r2SCAN+DMFT at 300 K with a fixed double counting predicts that monoclinic BeMn3VDy4B15 (Pm) (double counting: fixed, bands: r2scan, kelvin: 300) has a resistivity's change with a tenth of the assumed scattering rate of 44 % and a paramagnet's electronic thermal conductivity at 300 K by DMFT of 2.1 W/(m K).
DFT (r2SCAN) predicts that tetragonal GaY2La (P4/mmm) has a density of 5.54 g/cm³, an energy above competing phases of 73 meV/atom, a cohesive energy of 4.09 eV/atom and a states at Fermi level of 0.55 per eV per atom.
hybrid DFT (HSE06) predicts that Ag3NSeO3 (R3c) has a volume of 15.7 Å³ per atom.
DFT (r2SCAN) gives trigonal RuMoP8 (P-31c) (ISPIN = 1) a formation energy of -0.38 eV per atom.
r2SCAN+rVV10 gives trigonal DySi3O (P-3m1) a density of 4.79 g/cm³ and an energy above competing phases of 9 meV/atom.
strained cells' stresses (r2SCAN) gives Bi6MoO12 (R-3) (temperature: 900, bands: hse06, carriers: electrons, doping: 19) a longitudinal modulus, as AMSET was given it of 105 GPa.
r2SCAN+U predicts that rhombohedral MoKO2 (R-3m) has a volume of 13.8 Å³ per atom.
hybrid DFT (HSE06) predicts that monoclinic WO2 (P2_1) has a volume of 10.8 Å³ per atom. As measured, WO2 (P21/c) has a volume of 11.09 Å³/atom (diffraction).
hybrid DFT (HSE06) predicts that rhombohedral HfBeO3 (R-3c) has a theoretical least direct gap of 6.78 eV.
r2SCAN+rVV10 gives monoclinic Sn3TeSe2 (P2_1/c) a net magnetic moment of 0.00 μB per atom.
DFT (r2SCAN) predicts that cubic BaNa4Cs (F-43m) has a density of 1.92 g/cm³, an energy above competing phases of 44 meV/atom, a cohesive energy of 1.14 eV/atom and a states at Fermi level of 0.59 per eV per atom.
r2SCAN+U+rVV10 predicts that tetragonal MoF4 (I4/mmm) has a shear modulus of 44 GPa and a Young's modulus of 109 GPa.
hybrid DFT (HSE06) predicts that trigonal W2HfO8 (P-3m1) has a net magnetic moment of 0.00 μB per atom.
r2SCAN+rVV10, harmonic gives tetragonal InMg2CuTe4 (I-42m) (element: Cu) a root-mean-square displacement of Cu along one axis at 298 K by r2SCAN with dispersion forces of 0.147 Å.
r2SCAN+U+rVV10 gives Cu(BF4)F (P212121) a largest atomic moment of 0.80 μB, a magnetisation of 0.00 T and a lead of parallel spins over the best other order of -17.5 meV per magnetic atom.
hybrid DFT (HSE06) gives rock-salt PbTe (Fm-3m) a theoretical band gap of 1.15 eV. Experiment gives it a band gap of 0.3 eV (rock-salt).
r2SCAN+rVV10 predicts that triclinic ordered Mg0.5Hg0.125Cd0.25Zn0.125Sb2 (P1) has a shear modulus of 14 GPa and a Young's modulus of 38 GPa.
Boltzmann equation in r2SCAN+rVV10 gives monoclinic ZnSb2 (P2_1/c) (temperature: 300) a mean lattice thermal conductivity at 300 K by the Boltzmann equation in r2SCAN of 6.63 W/(m K), a lattice thermal conductivity in its worst direction at 300 K by the Boltzmann equation in r2SCAN of 5.50 W/(m K), a ratio of the best direction's lattice thermal conductivity to the worst's at 300 K by the Boltzmann equation in r2SCAN of 1.59, a mean width of the phonons, as a share of their frequency, at 300 K by the Boltzmann equation in r2SCAN of 1.00 % and a share of the lattice thermal conductivity that is tunnelling between modes at 300 K by the Boltzmann equation in r2SCAN of 2.00 %.
DFT (r2SCAN) predicts that orthorhombic Cr7Cs6Te10 (Amm2) has a net magnetic moment of 0.17 μB per atom.
r2SCAN+rVV10 with independent particles and HSE06's gap, at long wavelengths predicts that trigonal MgH2Te2 (P-3m1) has a long-wave birefringence by independent particles of 0.060 and a long-wave refractive index by independent particles of 2.28.
Boltzmann equation in r2SCAN gives rhombohedral IrRhTiHfLi2GeSi (R3m) (temperature: 300) a mean lattice thermal conductivity at 300 K by the Boltzmann equation in r2SCAN of 9.86 W/(m K), a lattice thermal conductivity in its worst direction at 300 K by the Boltzmann equation in r2SCAN of 7.43 W/(m K), a ratio of the best direction's lattice thermal conductivity to the worst's at 300 K by the Boltzmann equation in r2SCAN of 1.49, a mean width of the phonons, as a share of their frequency, at 300 K by the Boltzmann equation in r2SCAN of 0.56 % and a share of the lattice thermal conductivity that is tunnelling between modes at 300 K by the Boltzmann equation in r2SCAN of 1.23 %.
DFT (r2SCAN) predicts that tetragonal Al4CuLi (P4/mmm) has a phonon-limited resistivity at 300 K along the best direction of 8.63 μΩ cm, a ratio of the highest to the lowest resistivity by direction of 1.72, a phonon-limited resistivity at 77 K by Ziman's formula in r2SCAN of 1.00 μΩ cm, a rise of the phonon-limited resistivity with temperature at 300 K in r2SCAN of 0.398 % per K, a Drude lifetime of the electrons at 300 K in r2SCAN of 14.9 fs and a plasma energy in r2SCAN of 5.73 eV.
DD-r2SCANH with spin-orbit coupling gives trigonal Ba2RuC18H18Cl6 (P-3) a theoretical band gap of 4.72 eV.
DFT (PBEsol) predicts that the (113) face of orthorhombic NiTaB2 (Pnma) (ISPIN = 1) has a work function of 4.64 eV.
DFT (r2SCAN) gives cubic Li3N (Fm-3m) a density of 1.89 g/cm³ and an energy above competing phases of 157 meV/atom. Measurements on Li3N (phase not stated) find a density of 1.27 g/cm³ (hexagonal).
DFT (r2SCAN) gives Cd3Ga2As2Se2S (Pmn21) a bulk modulus of 60 GPa.
DFT (r2SCAN) gives tetragonal IrRh8Ru2V (P4/mmm) a volume of 13.6 Å³ per atom.
r2SCAN, from the optical spectrum gives trigonal Al3PtO6H2 (P-3m1) a plasma energy of the free electrons of 3.05 eV.
a fit to the RPA's screening (on r2SCAN's bands) gives tetragonal KIn4P4F24Br (I4) an inverse range of the screening of 1.28 Å⁻¹.
AMSET without the carriers' screening of phonons (r2SCAN's bands fitted to HSE06's, with spin-orbit coupling) gives tetragonal ordered Mg3As1.5P0.5 (P4_2/nmc) a mobility of electrons at 900 K by AMSET of 24 cm²/(V s), a peak power factor with electrons at 900 K by AMSET of 10.0 μW/(cm K²), a Seebeck coefficient with 10¹⁹ electrons per cm³ at 900 K by AMSET of -316 μV/K, a peak figure of merit with electrons at 900 K for an assumed lattice of 0.45, a mobility of electrons at 900 K by AMSET along the second-best axis of 25 cm²/(V s) and a rate at which polar phonons scatter electrons in the pure crystal at 900 K of 198.9 per ps.
a learned potential, on a structure that the potential relaxed and DFT didn't gives cubic Al4Cr (Im-3m) a volume by a learned potential, on a structure that it relaxed and DFT didn't of 18.21 Å³ per atom, a formation energy by a learned potential, on a structure that it relaxed and DFT didn't of 0.005 eV per atom and an energy above rivals by a learned potential, on a structure that it relaxed and DFT didn't of 136 meV per atom. Experimentally, Al4Cr (phase not stated) has a formation enthalpy of -16.4 kcal/mol (298 K).
DFT (r2SCAN) gives orthorhombic BiLa3O7 (Cmcm) a lattice thermal conductivity in its best direction at 300 K by the Boltzmann equation in r2SCAN of 4.10 W/(m K).